{"compound": "ordered Ge0.4375Si0.5625", "space_group": "Pm", "method": "GFN1-xTB (tight binding)", "remark": "doubtful: the gap is so narrow that the bands may be crossed or inverted", "calculated band gap [eV]": 0.14}
{"compound": "moschelite (HgI)", "system": "uniaxially strained by -0.75% along [100]", "method": "HSE06@PBE", "calculated band gap [eV]": 2.17, "lab value": "HgI (I4/mmm): band gap = 2.37 eV (at 300 K, by optical absorption, on a single crystal)"}
{"compound": "GaYN2", "space_group": "P3m1", "method": "PBE0", "calculated band gap [eV]": 2.54}
{"compound": "ZrTiInN", "space_group": "P-6m2", "method": "PBE", "calculated band gap [eV]": 0.00}
{"compound": "CdPbSe2", "space_group": "P4mm", "system": "pressurized to 2 GPa", "method": "vdW-DF-cx", "calculated band gap [eV]": 0.00}
{"compound": "Pb2FeNbO6", "space_group": "Pmm2", "system": "antiferromagnetic order between adjacent (010) planes", "method": "B3LYP", "calculated band gap [eV]": 2.89, "lab value": "PbFe0.5Nb0.5O3 (perovskite, Cm): band gap = 2.67 eV (ceramic)"}
{"compound": "NiTi", "space_group": "I4/mmm", "method": "PW91", "calculated band gap [eV]": 0.00, "lab value": "NiTi (austenite, Pm-3m): band gap = 0 eV (metallic, no gap)"}
{"compound": "Ag3VO4", "space_group": "C2/c", "method": "revTPSS", "calculated band gap [eV]": 0.74}